First-principles data

At the optB86b-vdW level, the (100) surface of tetragonal CsO2 (I4/mmm) (6.7 Å film) shows a calculated bandgap energy of 0.00 eV.
At the SevenNet-l3i5 (machine-learned potential) level, monoclinic Ge₇C (Cm, No. 8) shows a ΔEf of 0.27 eV per atom.
At the DFT (PBE) level, B1 NaF shows a ⟨ε∞⟩ of 1.852, a long-wavelength refractive index n∞ averaged over polarisation directions of 1.361 and an optical birefringence (extraordinary minus ordinary) of 0.000. As measured, NaF (Fm-3m) has an electronic permittivity of 1.7 (from n squared) and a refractive index of 1.3 (at 589 nm).
At the r2SCAN meta-GGA level, Hf3Mo2WN6 (P3) (remark: doubtful: it includes the strain energy of another functional's geometry) shows a ΔEf of -1.23 eV per atom.
At the DFT (PBEsol) level, a rhombohedral B₂NP(11-20) slab (R3m, No. 160) (4.4-Å-thick slab) shows a workfunction of 5.50 eV.
At the HSE06@PBE level, rhombohedral CdInAlO₄ (R3m, No. 160) shows a calculated bandgap energy of 2.37 eV.
According to DFT-LDA, monoclinic In₃PAsSb (Cm, No. 8) (remark: doubtful: it includes the strain energy of another functional's geometry) has a ΔEf of -0.15 eV per atom.
At the r2SCAN meta-GGA level, Se on the S site (site 3 of 4) in trigonal WMo₃S₄Te₄ (P3m1, No. 156) (1 out of 16) (remark: doubtful: it includes the strain energy of another functional's geometry) shows a substitution energy E_sub of 0.21 eV.
According to PBE+D3(BJ), a sheet of Td-WSe2 (Pmn21) (1 layer) has a ΔEf of -0.35 eV per atom.
At the DFT (PBEsol) level, the (001) surface of MgO (Fm-3m) (12.5 Å film) shows an ionization potential (IP) of 5.17 eV. As measured, MgO (Fm-3m) has an ionisation energy of 6.7 eV (MIES).
At the DFT (PBEsol) level, orthorhombic TaWMo (Amm2, No. 38) shows a calculated bandgap energy of 0.00 eV.
At the DFT (PBE) level, hexagonal InCu₂Sb (P-6m2, No. 187) shows an electronic DOS in a window of about ±0.2 eV centered on the Fermi energy of 0.318 states/eV per atom, an average vF of 9.712 10⁵ m/s, a VRH shear modulus G of 30.67 GPa, an E_Hill of 81.24 GPa, a C11 of 109.9 GPa and a C12 of 72.38 GPa.
At the DFT-LDA level, a delafossite PdCoO₂(11-20) slab (R-3m, No. 166) (5.6-Å-thick slab) shows a workfunction of 5.08 eV. Experimentally, PdCoO2 (R-3m) has a work function of 7.8 eV (single crystal, (0001) face, scanning tunnelling microscopy).
According to PET-OMat-S+D3(BJ) (machine-learned potential), monoclinic Mg₂Cd₂HgSe₅ (C2, No. 5) has a VRH shear modulus G of 14.26 GPa, an E_Hill of 39.00 GPa, a highest zone-center phonon frequency of the computed cell of 289.1 cm⁻¹, a Poisson's ratio νH in the Hill approximation of 0.367, a longitudinal sound speed in the polycrystalline material of 3.608 km s⁻¹ and a transverse sound velocity vt of the polycrystalline aggregate of 1.653 km s⁻¹.
At the DFT (PBEsol) level, Ge on the Si site in alpha-quartz SiO₂ (P3₂21, No. 154) (1 out of 9) shows a substitution energy E_sub of 3.72 eV.
According to DFT (PBE), a neutral Pd-site vacancy in orthorhombic PtPdGe₂ (Pmn2₁, No. 31) (32-atom supercell) has an average outward relaxation of the first-neighbor shell around the defect of -0.081 Å and a maximum host-atom displacement Δr_max of 0.221 Å.